Calculated properties

| compound | symmetry | system | method | volume [A^3/atom] | expt. |
|---|---|---|---|---|---|
| GeSi3O8 | Cmmm | -0.5% biaxial strain in the (001) plane | MACE-MPA-0 (machine-learned potential) | 8.4 | - |
| Zr2P | No. 189 | - | PBEsol | 18.1 | - |
| Ta2NbN3 | No. 189 | at 4 GPa | PBEsol | 11.1 | - |
| HfTa2C3 | No. 139 | - | PET-MAD-S 1.6 (machine-learned potential) | 11.5 | - |
| Si5Ge3Sn2 | No. 160 | at 2 GPa | PBEsol | 22.5 | - |
| ZnTe | - | -4.5% uniaxial strain along [110] | r²SCAN | 27.9 | unstrained ZnTe (F-43m): volume 28.22 Å³/atom (diffraction) |
| InGaSe2 | No. 187 | +1.6% biaxial strain in the (0001) plane | r²SCAN+D3(BJ) | 27.6 | - |
| ScGaAl2O6 | R3 | R3 order with 100% unlike pairs | PBEsol | 9.5 | - |
| Ni | - | - | PBEsol | 10.4 | volume 10.94 Å³/atom (diffraction) |
| Ga3PAs2 | No. 44 | - | r²SCAN | 21.9 | - |
| KLiH2S2 | No. 115 | at 12 GPa | PET-OMAD-S (machine-learned potential) | 13.3 | - |
| In2PAs | R3m | - | PET-MAD-S 1.6 (machine-learned potential) | 27.0 | - |
| SnSi3 | No. 156 | at 1.5 GPa | GFN1-xTB (tight binding) | 23.7 | - |
| VSi | No. 65 | - | LDA | 12.4 | - |
| AgCuSn | No. 107 | at 16 GPa | PBE | 16.0 | - |
| cubic CsO4Cl | No. 216 | +1% uniaxial strain along [110] | LDA | 18.5 | unstrained CsO4Cl (F-43m): volume 21.01 Å³/atom (diffraction) |